SrMgP2O7 (P21/c): calculated and measured properties

Volume. Calculations give 12.75 Å³/atom with r2SCAN and 12.9 Å³/atom with HSE06. Experiment gives 12.72 Å³/atom (293 K, diffraction).